Computed values

With HISS+SOC, we obtain for Zr2P2O (C2/m) a volume per atom of 19 Å3/atom.

Calculations on Al4P3N (P-43m) with DFT (r2SCAN) yield a volume per atom of 17 Å3/atom.

With DFT-PBEsol, we obtain for SrCdSn2P4 (I-4) a volume per atom of 28 Å3/atom.

With DFT-PBEsol, we obtain for Ti2TaAlC2 (P6_3mc) a volume per atom of 13 Å3/atom.

With revPBE0, we obtain for Sr6SiGeO2 (Imm2) (at 1 GPa) a volume per atom of 26 Å3/atom.

Calculations on Li4RaSb2 (R-3m) (+0.5% biaxial strain in the (0001) plane) with DFT-PBEsol yield a volume per atom of 25 Å3/atom.

Calculations on WAu3 (P6_3/mmc) with DFT (LDA) yield a volume per atom of 16 Å3/atom.

Calculations on Sc2O2Se (P-3m1) (-1% strain applied along the [0001] axis) with DFT (r2SCAN) yield a volume per atom of 14 Å3/atom.

Calculations on Ta5W (Cmmm) with DFT (r2SCAN) yield a volume per atom of 18 Å3/atom.

Calculations on wurtzite MgTe (P63mc) (-3% uniaxial strain along [11-20]) with PET-MAD-S 1.6 (machine-learned potential) yield a volume per atom of 33 Å3/atom. Experimentally, unstrained MgTe (P63mc) has a volume of 33.00 Å³/atom (diffraction).

Calculations on RuIr (P4/mmm) with SCAN yield a volume per atom of 13 Å3/atom.

Calculations on LaHgO6I (P312) with rVV10 yield a volume per atom of 15 Å3/atom.

With DFT-PBEsol, we obtain for L12 VCo3 a volume per atom of 10 Å3/atom. In experiments on VCo3 (P6/mmm), the volume is 11.21 Å³/atom (diffraction).

With DFT (LDA), we obtain for NiAs-type PtSn a volume per atom of 20 Å3/atom. When it is measured, the volume is 19.91 Å³/atom (diffraction).

Calculations on BaCu2HfTe4 (I222) with DFT (r2SCAN) yield a volume per atom of 33 Å3/atom.

Calculations on Sr3AsIBr2 (P4/mmm) with MS-B86bl yield a volume per atom of 38 Å3/atom.